In the lab, Cu3PS4 (Pmn21) shows a volume of 17.52 Å³/atom (diffraction).
Q: What does r2SCAN meta-GGA give for cubic Cu<sub>3</sub>PS<sub>4</sub> (space group P-43m)?
A: The cell volume per atom is 17 A^3/atom.

Task: estimate the DFT (PBEsol) result for trigonal Y<sub>3</sub>N<sub>2</sub> (space group P-3m1).
Answer: cell volume per atom 18 A^3/atom

Task: estimate the r2SCAN meta-GGA result for monoclinic Li<sub>2</sub>WOF<sub>5</sub> (space group Cm).
Answer: cell volume per atom 11 A^3/atom

Task: estimate the optB88-vdW result for trigonal TlZnInCl<sub>6</sub> (space group P312).
Answer: cell volume per atom 28 A^3/atom

Q: What does r2SCAN meta-GGA give for BaSr3Zn4O8 (space group Pm)?
A: The cell volume per atom is 14 A^3/atom.

Task: estimate the DFT (PBEsol) result for trigonal Cu<sub>2</sub>Zn<sub>3</sub> (space group P-3m1).
Answer: cell volume per atom 14 A^3/atom

Task: estimate the r2SCAN+D3(BJ) result for monoclinic PdSnS<sub>4</sub> (space group C2/m).
Answer: cell volume per atom 21 A^3/atom

Task: estimate the PET-OMat-S (machine-learned potential) result for tetragonal Bi<sub>2</sub>AsN (space group P4/mmm).
Answer: cell volume per atom 23 A^3/atom

Task: estimate the DFT (PBEsol) result for hexagonal InBr<sub>2</sub>I (space group P6<sub>3</sub>/mmc).
Answer: cell volume per atom 45 A^3/atom

Task: estimate the DFT (PBEsol) result for monoclinic Ca<sub>2</sub>SiSe<sub>5</sub> (space group Cm).
Answer: cell volume per atom 25 A^3/atom

Measurements on unstrained NbB (Cmcm) find a volume of 11.39 Å³/atom (diffraction).
Q: What does r2SCAN meta-GGA give for CrB-type NbB (space group Cmcm) (-0.8% biaxial strain in the (001) plane)?
A: The cell volume per atom is 11 A^3/atom.

Task: estimate the LAK result for defect chalcopyrite CdAl2Te4 (space group I-4).
Answer: cell volume per atom 35 A^3/atom

Q: What does r2SCAN meta-GGA give for monoclinic GaAl<sub>3</sub>Sb<sub>3</sub>As (space group Pm)?
A: The cell volume per atom is 28 A^3/atom.

When GeS2 (I-42d) is measured, the volume is 22.88 Å³/atom (diffraction).
Q: What does DFT-LDA give for orthorhombic GeS<sub>2</sub> (space group Pnnm)?
A: The cell volume per atom is 20 A^3/atom.

Q: What does PBEsol+D3(BJ) give for monoclinic K<sub>2</sub>TeBr<sub>3</sub>Cl<sub>3</sub> (space group Cm)?
A: The cell volume per atom is 28 A^3/atom.

Task: estimate the DFT-LDA result for tetragonal B<sub>2</sub>CS (space group I-42d).
Answer: cell volume per atom 9 A^3/atom